Computed values

## Li₆MgO₄ [P6₃mc, #186]
PBE+D3(BJ) results
electron band mass: 0.57 m0

## RbZn₄As₃ [P4/mmm, #123]
DFT-PBE results
remark: without LO-TO splitting
ω_max(Γ): 217 cm^-1

## La₂NiSiO₆ [P4/mmm, #123]
DFT-PBE results
D(E) averaged from about 0.2 eV below to about 0.2 eV above E_F: 0.188 states/eV per atom
spin polarisation in the vicinity of the Fermi level: -58.86 %
maximum site-projected spin moment: 0.438 μ_B

## ordered Mg₀.₅Zn₀.₅O [R3m, #160], +2.4% biaxial strain in (0001), no Poisson relaxation
rigid-ion Morse (force field) results
strain-induced change in total energy: 12.59 meV per atom
mean in-plane stress σ_∥ (positive = tensile): 6.696 GPa

## ordered HgS₀.₅Se₀.₅ [P-4m2, #115]
DFT-PBEsol results
volume per atom: 27 Å^3/atom

## LiSbHf₂O₆ [I-42m, #121]
MACE-MPA-0 (machine-learned potential) results
lowest Γ-point phonon frequency excluding acoustic modes (imaginary reported as negative): -237.4 cm^-1

## NaBiPb₂O₆ [P4mm, #99]
DFT-PBE results
remark: doubtful
hole effective mass m_h* harmonically averaged over directions: 1.883 m0

## ordered Ba₀.₇₅Sr₀.₂₅MnO₃ [P-3m1, #164]
PET-OMat-S (machine-learned potential) results
remark: not the ground state
volume per atom: 13 Å^3/atom

## ScAl₃C₃ [P6₃/mmc, #194]
DFT-HSE06 results
calculated lowest direct bandgap: 2.372 eV

## Cu₃NbSe₃S [R3m, #160]
DFT-PBEsol results
calculated lowest direct bandgap: 1.843 eV

## ordered SnGe₀.₅Si₁.₅N₄ [Pm, #6], under uniaxial strain of -2.4% in the [001] direction
DFT-PBE results
electron band mass: 0.33 m0

## NaAgCr2F8 [Immm]
DFT-PBE results
maximum site-projected spin moment: 2.768 μ_B

## 3R-NbSe2 [R3m]
PBE+D3(BJ) results
bulk resistivity × MFP, basal plane: 11.68 10⁻¹⁶ Ω m²
ρλ figure of merit for c-axis transport: 61.25 10⁻¹⁶ Ω m²

## GdYbAl₂O₆ [P-3m1, #164], P = 10 GPa
DFT-PBEsol results
cell parameter a: 3.373 Å
lattice parameter c: 11.25 Å
mass density: 7.196 g/cm³
average nearest-neighbor distance: 1.900 Å

## ordered SrHf₀.₅Zr₀.₅O₃ [C2/m, #12]
DFT-PBEsol results
remark: doubtful
hole effective mass m_h* harmonically averaged over directions: 2.220 m0

## CaCo₂Ag₃ [P6/mmm, #191]
DFT-PBE results
volume per atom: 18 Å^3/atom

## alpha-potassium acid fluoride [I4/mcm, #140], under uniaxial strain of +1.5% in the [110] direction
HSE06+D3(BJ) results
calculated band gap: 9.3 eV

## Sr₂ScReO₆ [Fm-3m, #225], +0.75% biaxial strain parallel to (001)
DFT-PBEsol results
D(E) averaged from about 0.2 eV below to about 0.2 eV above E_F: 0.426 states/eV per atom
strain-induced change in total energy: 1.495 meV per atom
mean in-plane stress σ_∥ (positive = tensile): 2.745 GPa

## ScNbC₂ [P4/mmm, #123]
DFT-PBEsol results
volume per atom: 11 Å^3/atom

## GaInAsSb [R3m]
PET-OMat-S (machine-learned potential) results
volume per atom: 30 Å^3/atom

## TaAl5 [P-3m1]
PET-MAD-S 1.6 (machine-learned potential) results
incompressibility: 114 GPa

## GeSnO2 [P4mm]
DFT-r2SCAN results
calculated band gap: 0.9 eV

## YGa4N5 [C2/m]
MACE-MPA-0 (machine-learned potential) results
lowest Γ-point phonon frequency excluding acoustic modes (imaginary reported as negative): -145.5 cm^-1

## monoclinic potassium hexabromostannate(IV), -1.5% biaxial strain parallel to (001)
DFT-PBEsol results
volume per atom: 32 Å^3/atom

## HFeO2 [P-1], at 6 GPa
DFT-HSE06 results
calculated lowest direct bandgap: 3.430 eV
maximum site-projected spin moment: 4.151 μ_B
measured: HFeO2 (Pnma) at ambient pressure: ordered moment 4.45 μB (powder, for Fe, neutron diffraction)

## La₃Sn₄ [Cmcm, #63], under uniaxial strain of -0.75% in the [010] direction
DFT-PBE results
distance from lanthanum to the furthest atom in its first coordination sphere: 3.566 Å
⟨ε_⊥⟩: 0.217 %

## titanium(IV) oxide (TiO₂) [P4₂/mnm, #136], lattice fixed to that of GeO₂
DFT-PBE results
lowest Γ-point phonon frequency excluding acoustic modes (imaginary reported as negative): 15.19 cm^-1
one-third of the trace of the high-frequency dielectric tensor: 7.799
orientationally averaged refractive index in the long-wavelength limit: 2.793
measured: unstrained TiO2 (rutile, P42/mnm): electronic permittivity 7.37 (weighted mean over directions), refractive index 2.76 (powder)

## ordered YSc₀.₇₅In₀.₂₅N₂ [P2/m, #10]
DFT-PBEsol results
remark: doubtful
electron band mass: 0.22 m0

## Pt₂Ga₃ [P-3m1, #164]
DFT-PBE results
mass density: 11.70 g/cm³
average nearest-neighbor distance: 2.557 Å
cell parameter a: 4.308 Å
lattice parameter c: 5.293 Å
mean bond length between the Pt site and its 11 nearest neighbours: 2.760 Å
measured: a = 4.22, c = 5.17 Å (D5_13)

## TiNbO₄ [I-4m2, #119], +1.12% [100]/[001] shear strain
DFT-PBEsol results
D(E) averaged from about 0.2 eV below to about 0.2 eV above E_F: 0.583 states/eV per atom
spin polarisation in the vicinity of the Fermi level: 53.47 %
maximum site-projected spin moment: 0.295 μ_B
strain-induced change in total energy: 0.106 meV per atom
shearing stress: 0.251 GPa

## cubic double perovskite strontium chromium rhenium oxide, -3% biaxial strain parallel to (111)
CHGNet 0.3.0 (machine-learned potential) results
strain-induced change in total energy: 15.55 meV per atom
mean in-plane stress σ_∥ (positive = tensile): -7.105 GPa

## rhombohedral tetraaluminium tricarbide, -0.8% biaxial strain parallel to (0001)
DFT-PBE results
hole effective mass m_h* harmonically averaged over directions: 0.733 m0
strain-induced change in total energy: 2.013 meV per atom
mean in-plane stress σ_∥ (positive = tensile): -3.477 GPa